DFT results

r2SCAN+D3(BJ) gives RaMgPH [P3m1] (-0.5% biaxial strain in the (0001) plane) a softest optical mode frequency at q = 0 (negative if unstable) of 125.0 1/cm, an average high-frequency dielectric constant of 6.698, a long-wavelength index of refraction (isotropic average) of 2.588 and a signed birefringence (n$_{ε}$ − n$_{ω}$) of -0.062.
DFT-HSE06 predicts that Zn$_{2}$Hg$_{3}$S$_{4}$Te [R3m] (lattice fixed to that of Cd$_{3}$Zn$_{2}$S$_{4}$Te) has a calculated E$_{g}$^dir of 0.558 eV.
DFT-r2SCAN gives AgBC$_{4}$P$_{3}$N [R3m] (remark: doubtful) a directionally averaged hole effective mass (harmonic mean) of 1.620 mₑ.
DFT-r2SCAN predicts that PdAu2In [P4/mmm] has a formation energy from the elements of -0.31 eV/atom.
DFT-r2SCAN predicts that MgZnSe2 [R3m] (at 6 GPa) has an a of 3.978 angstrom, a c of 19.60 angstrom, a theoretical density of 4.593 g/cc, a mean NN distance of 2.416 angstrom, a shortest bond length from Se to its first coordination sphere of 2.392 angstrom and a longest Se bond length in the first coordination shell of 2.495 angstrom.
PET-MAD-S 1.6 (machine-learned potential) predicts that Sc$_{2}$S [P$\bar{3}$m1] (uniaxial ε_[1$\bar{1}$00] = +3.6%, ε$_{⊥}$ = 0) has a softest optical mode frequency at q = 0 (negative if unstable) of 107.4 1/cm.
GW (G0W0@HSE06) predicts that Cd2P2O7 [C2/m] (on the lattice of Co2P2O7) has a calculated E$_{g}$^dir of 7.596 eV.
DFT (LDA) gives AuCd$_{5}$Pd$_{2}$ [Cmmm] (remark: without LO-TO splitting) a maximum zone-center phonon frequency (no LO-TO splitting) of 193 1/cm.
DFT-HSE06 gives BiLi$_{3}$Te$_{4}$ [Cmmm] a cell volume per atom of 26.0 Å3/atom.
HSE12 predicts that Bi$_{2}$MgSrCs$_{2}$ [P$\bar{4}$m2] has a calculated band gap of 1.24 eV.
DFT-r2SCAN gives V$_{2}$TaSiC$_{4}$ [P3m1] (ε$_{biax}$ = +2% in the (10$\bar{1}$0) plane) (remark: without LO-TO splitting) a maximum zone-center phonon frequency (no LO-TO splitting) of 723 1/cm.
DFT-PBEsol predicts that Be$_{2}$GePbP$_{4}$ [I$\bar{4}$] has a K$_{0}$ of 79 GPa.
mBJ predicts that CsKNa2Te2 [P4mm] has an electron band mass of 0.34 mₑ.
DFT-PBEsol predicts that ordered Mo$_{0.75}$W$_{0.25}$N$_{2}$ [P$\bar{6}$m2] has a cell volume per atom of 9.3 Å3/atom.
rev-vdW-DF2 predicts that ScBr2Cl [P1] (remark: doubtful: it includes the strain energy of another functional's geometry) has a formation energy from the elements of -2.11 eV/atom.
DFT-PBEsol predicts that Li2ThGeSeS3 [Pm] has an electron band mass of 0.67 mₑ.
DFT-PBEsol gives Au$_{2}$PtBa$_{3}$P$_{3}$ [R32] a softest optical mode frequency at q = 0 (negative if unstable) of 67.33 1/cm.
rev-vdW-DF2 predicts that Sr$_{4}$As$_{2}$ClBr [P2/m] (ε$_{biax}$ = -1% in the (100) plane) has a cell volume per atom of 31.7 Å3/atom.
MACE-MPA-0+D3(BJ) (machine-learned potential) gives GaSBr [Pmn2$_{1}$] a VRH shear modulus G of 10.97 GPa, a VRH Young's modulus of 27.14 GPa and a Hill-averaged Poisson ratio of 0.237.
HSE06+D3 gives ordered In$_{1.5}$Al$_{0.5}$S$_{3}$ [Cm] (at a pressure of 2 GPa) a longest S bond length in the first coordination shell of 2.903 angstrom and a volume change of -5.664 %.
BEEF-vdW gives PbAg2SiSTe3 [Cm] a directionally averaged hole effective mass (harmonic mean) of 0.474 mₑ.
DFT-HSE06 predicts that K$_{5}$H$_{4}$F [C2/m] has a theoretical density of 1.655 g/cc, a mean NN distance of 2.766 angstrom, an a of 13.13 angstrom, a cell parameter along the b axis of 3.956 angstrom, a c of 9.703 angstrom and a conventional-cell β of 119.5 °.
r2SCAN+SOC gives ordered Sn$_{0.6}$Si$_{0.4}$ [R$\bar{3}$m] an electronic DOS in a window of about ±0.2 eV centered on the Fermi energy of 0.024 states/eV per atom.
DFT-PBEsol gives Ga2Al2AsSb3 [P3m1] (+1% biaxial strain in the (11-20) plane) a calculated band gap of 0.00 eV.
DFT-HSE06 gives SnGa$_{2}$Au$_{2}$ [P$\bar{3}$m1] a cell volume per atom of 21.2 Å3/atom.
DFT-HSE06 predicts that AlIn$_{3}$As$_{3}$Sb [Pmm2] (at a pressure of 0.5 GPa) has a cell volume per atom of 28.2 Å3/atom.
DFT-PBEsol gives β-Li$_{3}$N a cell volume per atom of 8.4 Å3/atom. When Li3N (P6/mmm) is measured, the volume is 11.36 Å³/atom (diffraction).
PET-MAD-S 1.6 (machine-learned potential) gives AuHf$_{5}$ [Cmmm] (remark: doubtful: it relaxed to a cell whose proportions differ from the given one's by over 8%; without LO-TO splitting) a maximum zone-center phonon frequency (no LO-TO splitting) of 155 1/cm.
PET-OMat-S+D3(BJ) (machine-learned potential) gives Rb2ZrCl4Br2 [I4/m] a formation energy from the elements of -2.15 eV/atom.
DFT-r2SCAN predicts that L12 Pt$_{3}$Cr [Pm$\bar{3}$m] (remark: without LO-TO splitting) has a maximum zone-center phonon frequency (no LO-TO splitting) of 210 1/cm.
DFT-r2SCAN gives Zn$_{2}$CdS$_{2}$Se [Cmc2$_{1}$] a softest optical mode frequency at q = 0 (negative if unstable) of 51.17 1/cm.
DFT (LDA) gives Na$_{3}$K$_{3}$O$_{2}$S [Cm] a cell volume per atom of 22.6 Å3/atom.